DFT results

crystal  symmetry  system  theory  remark  result  measured
ordered PbS₀.₅Se₀.₅  P4mm, no. 99  -  rVV10  -  calculated widest gap in the density of states around EF 0.310 eV; calculated electronic gap between occupied and empty levels 0.310 eV  PbS0.5Se0.5 (alloy, Fm-3m): band gap = 0.33 eV (300 K)
zinc blende ZnS  F4̄3m, no. 216  zinc-site tin, 1/16 substitution  TM  -  calculated widest gap in the density of states around EF 1.142 eV; calculated electronic gap between occupied and empty levels 1.142 eV  undoped ZnS (F-43m): band gap = 3.7 eV (295 K, optical transmission)
thoreaulite (SnTa₂O₆)  -  -  HSE06 hybrid DFT  -  calculated widest gap in the density of states around EF 3.067 eV; calculated electronic gap between occupied and empty levels 3.067 eV  -
CaGeO₃ perovskite  Pnma, no. 62  calcium-site strontium, 1/8 substitution  OFR2  doubtful: it includes the strain energy of another functional's geometry  substitution energy 0.4 eV  -
intermetallic V₂Au₃  P4/nmm, no. 129  -  DFT (PBEsol)  doubtful; without LO-TO splitting  highest-frequency Γ mode without LO–TO splitting 266 cm-1  -
TaIrSi  Pnma  -  PET-MAD-S 1.6 (machine-learned potential)  -  ΔEf -0.9 eV atom⁻¹  -
intermetallic Ru₂PtNiAl₄(110) surface  P4/mmm, no. 123  6.4-Å-thick slab  vdW-DF3-opt1  -  density of electronic states g(E) within roughly 0.2 eV on either side of the Fermi level 0.459 states/eV per atom  -
TaWC (tantalum tungsten carbide)  P3̄m1, no. 164  tantalum-site niobium (site 2 of 2), Nb doping level: 25%  HSE06 hybrid DFT  -  density of electronic states g(E) within roughly 0.4 eV on either side of the Fermi level 0.282 states/eV per atom  -